We ran r²SCAN on ScRu2Si (P4/mmm) and found that its V/N is 14 Å3/atom. We ran r²SCAN on SrB2S4 (Cc, No. 9) and found that its V/N is 20 Å3/atom. When SrB2S4 (R-3) is measured, the volume is 21.93 Å³/atom (diffraction). When Sr2UN3 (Fddd, No. 70) is calculated with r²SCAN, the V/N is 17 Å3/atom. We ran r²SCAN+rVV10 on AlSbO3 (P212121) and found that its V/N is 15 Å3/atom. We ran r²SCAN+rVV10 on Ca5PbSe6 (C2/m) and found that its V/N is 26 Å3/atom. When MgGa2O4 (R3m, No. 160) is calculated with r²SCAN, the V/N is 10 Å3/atom. When SrLa4Pd4 (I4/m) is calculated with r²SCAN, the V/N is 31 Å3/atom. We ran r²SCAN+U+rVV10 on CsHg2MnI8 (P-1, No. 2) and found that its V/N is 41 Å3/atom. We ran r²SCAN on VCr7 (I4/mmm, No. 139) and found that its V/N is 13 Å3/atom. When RbLiSb2Cl8 (P-1, No. 2) is calculated with r²SCAN+rVV10, the V/N is 29 Å3/atom. When BiAuSeS (R3m, No. 160) is calculated with r²SCAN+rVV10, the V/N is 30 Å3/atom. We ran r²SCAN+U on In3NpBr7 (Cm, No. 8) and found that its V/N is 36 Å3/atom. When TaNiGe (P4/nmm, No. 129) is calculated with r²SCAN, the V/N is 14 Å3/atom. When TlCdI3 (Pnma) is calculated with r²SCAN+rVV10, the V/N is 36 Å3/atom. When PdSnTe (P213) is calculated with r²SCAN, the V/N is 24 Å3/atom. When La3Mg3Pd2In (P-62m, No. 189) is calculated with r²SCAN, the V/N is 25 Å3/atom. When CePdCd (P-62m) is calculated with r²SCAN, the V/N is 23 Å3/atom. We ran r²SCAN+rVV10 on C17H14BrMnN2O4S (P-1, No. 2) and found that its V/N is 11 Å3/atom. When Rb3AgF4 (Pmn21) is calculated with r²SCAN, the V/N is 21 Å3/atom. When TiFe6Al6 (Immm, No. 71) is calculated with r²SCAN, the V/N is 13 Å3/atom. When Tl4Ag6S5 (P31m, No. 157) is calculated with r²SCAN+rVV10, the V/N is 24 Å3/atom. When Ba3ReO5Cl2 (Cmcm) is calculated with r²SCAN, the V/N is 21 Å3/atom. When ZnGeF6 (Fm-3m, No. 225) is calculated with r²SCAN, the V/N is 14 Å3/atom. When ScZr2Rh5 (Pbam) is calculated with r²SCAN, the V/N is 16 Å3/atom.